With r²SCAN+D4, we obtain for monoclinic BiBa2SbO6 an atomic volume of 15.6 A^3/atom. As measured, it has a volume of 15.54 Å³/atom (diffraction).

Calculations on TaHf3N4 (P4/mmm) with optB88-vdW yield an atomic volume of 11.4 A^3/atom.

With HSE06, we obtain for MgFePt2 (P4/mmm) an atomic volume of 15.0 A^3/atom.

With LDA, we obtain for InPt2Mg (P4/mmm) an atomic volume of 15.8 A^3/atom.

With PBEsol, we obtain for Sc3N2 (R-3m) an atomic volume of 13.9 A^3/atom.

Calculations on ZnSiAs2 (R3m) (-2% biaxial strain in the (11-20) plane) with r2SCAN yield an atomic volume of 21.3 A^3/atom.

With r2SCAN, we obtain for Zn4OTe3 (P-43m) an atomic volume of 23.4 A^3/atom.

Calculations on CsCl-type CaTe with PET-OMAD-S (machine-learned potential) yield an atomic volume of 28.8 A^3/atom. Experiment gives CaTe (Fm-3m) a volume of 31.93 Å³/atom (diffraction).